Calculated properties

* hexagonal ZnTe (P6_3mc, no. 186): HSE06 calculated minimum vertical gap between the valence and conduction bands 2.35 eV; vs lab value: ZnTe (P63mc): band gap = 2.3 eV (nanostructure, micro-photoluminescence of single nanowires at room temperature)
* Ba2Mg3H10 (C2/m, no. 12): HSE06 calculated minimum vertical gap between the valence and conduction bands 4.48 eV
* layered LiRhO2 (R-3m, no. 166): HSE06 calculated minimum vertical gap between the valence and conduction bands 3.39 eV
* Sr3In2O5F2 (I4/mmm, no. 139): HSE06 calculated minimum vertical gap between the valence and conduction bands 4.56 eV
* Rb2TeBr6 (I4/m, no. 87): HSE06 calculated minimum vertical gap between the valence and conduction bands 2.94 eV
* orthorhombic Ca3AsN: HSE06 calculated minimum vertical gap between the valence and conduction bands 1.70 eV
* KCuTe (P6_3/mmc, no. 194): HSE06 calculated minimum vertical gap between the valence and conduction bands 1.65 eV
* Cs3Ca2I2Br5 (I4/mmm, no. 139): HSE06 calculated minimum vertical gap between the valence and conduction bands 5.26 eV
* KSrCl3 (R-3): HSE06 calculated minimum vertical gap between the valence and conduction bands 6.73 eV
* LiCaAsO4 (Cmcm, no. 63): HSE06 calculated minimum vertical gap between the valence and conduction bands 5.60 eV, calculated SOC-corrected band gap 5.60 eV
* CuGeON (Pmc2_1, no. 26): HSE06 calculated minimum vertical gap between the valence and conduction bands 2.70 eV, calculated SOC-corrected band gap 2.31 eV
* Cu3ZnV4O14 (P1): r2SCAN+U calculated minimum vertical gap between the valence and conduction bands 2.17 eV